Simulation summary

[PET-OMat-S (machine-learned potential)] orthorhombic V3Cu2 (Fmmm, no. 69): average volume per atom = 13 A^3/atom
[DFT-r2SCAN] B19′ TiPd: average volume per atom = 15 A^3/atom [measured: TiPd (Pm-3m): volume 16.08 Å³/atom (diffraction)]